[HSE06 hybrid DFT] Br6Cs2GeSn in Pm: theoretical band gap = 1.01 eV [expt.: Br6Cs2GeSn (alloy, Pm-3m): band gap 1.9 eV (diffuse reflectance)]
[DFT (PBE)] AsCrS4 in P2/c: theoretical band gap = 0.23 eV
[HSE06 hybrid DFT] KSbP2S6 in P21: theoretical band gap = 3.17 eV [expt.: optical gap 2.9 eV (give or take 0.1, at room temperature, by diffuse reflectance, on a powder)]
[r2SCAN meta-GGA] GdRu4Si4 in P4/nmm: theoretical band gap = 0.00 eV